Computed values

1. Al$_{4}$AuPt$_{5}$Ca$_{2}$ [Cmmm, no. 65], under uniaxial strain of -0.75% in the [001] direction: CHGNet 0.3.0 (machine-learned potential) strain energy 0.371 meV/atom, uniaxial normal stress (compression negative) -0.854 GPa
2. Hf$_{2}$N$_{2}$O [I4/mmm, no. 139]: r²SCAN (remark: without LO-TO splitting) top zone-centre optical mode 819 cm-1
3. Ga$_{5}$B$_{3}$P$_{8}$ [R3m, no. 160]: r²SCAN calculated energy gap 1.01 eV
4. Ni$_{2}$Mo [P6/mmm, no. 191]: PET-OMAD-S (machine-learned potential) compression modulus 243 GPa
5. CrSeTe [P3m1, no. 156]: PBEsol+DMFT largest long-lived d-shell local moment in the paramagnetic state 3.037 μ_B, maximum equal-time d-shell moment 3.328 μ_B
6. Cd5S3SeTe [Imm2]: GGA-PBEsol m$_{e}$* 0.07 m_0
7. Sn$_{2}$Cu$_{2}$Eu [C2/m, no. 12]: HSE V/N 22.2 Å³ per atom
8. Hg$_{2}$CuBS$_{4}$ [I$\bar{4}$, no. 82]: vdW-DF-cx+U V/N 19.1 Å³ per atom
9. BaLiSb [P6$_{3}$/mmc, no. 194]: HSE V/N 31.8 Å³ per atom; vs measured: volume 31.22 Å³/atom (293 K, diffraction)
10. BaLa2Cd [P4mm]: GGA-PBEsol compression modulus 24 GPa
11. ZnSrSi [P6$_{3}$/mmc, no. 194]: r²SCAN density of states within about 0.2 eV of the Fermi energy 0.191 states/eV per atom
12. Ca6S5Se [C2/m]: PET-OMAD-S (machine-learned potential) compression modulus 59 GPa
13. Hf5Hg [P4/mmm]: GGA-PBEsol V/N 21.2 Å³ per atom
14. ZrNi6P4 [P-6m2]: TPSS density of states within about 0.4 eV of the Fermi energy 0.588 states/eV per atom
15. K$_{2}$TeBr$_{3}$Cl$_{3}$ [Cm, no. 8]: r2SCAN+rVV10 directionally averaged hole effective mass (harmonic mean) 1.417 m_0
16. AlGa$_{2}$InP$_{4}$ [C2/m, no. 12]: HSE E$_{f}$ -0.04 eV per atom